DFT results

1. perovskite NaCoF3: HSE (remark: not the ground state) calculated energy band gap 4.5 eV
2. Nb3WNi4Ge4 (space group Pm): GGA-PBEsol calculated energy band gap 0.0 eV
3. Pb2HgF6 (space group Immm), (001) surface, 12.2 Å film: HSE calculated energy band gap 4.4 eV
4. LiMgN(110) surface (space group F-43m), thickness t = 8.8 Å: HSE calculated energy band gap 2.3 eV [experiment: bulk LiMgN (alloy, Fm-3m): band gap = 3.2 eV (photoacoustic spectroscopy)]
5. BaLiBiTe3 (space group P21/m): HSE03 calculated energy band gap 1.6 eV
6. MgNbOsGa (space group F-43m), (110) surface, 6.6 Å film: HISS+SOC calculated energy band gap 0.0 eV
7. SrPdSn (space group P-62m): DFT-LDA calculated energy band gap 0.0 eV
8. YPd2Si2(100) surface (space group I4/mmm), thickness t = 8.2 Å: r²SCAN+SOC calculated energy band gap 0.0 eV [experiment: bulk YPd2Si2 (I4/mmm): band gap = 0 eV (a metal, no gap)]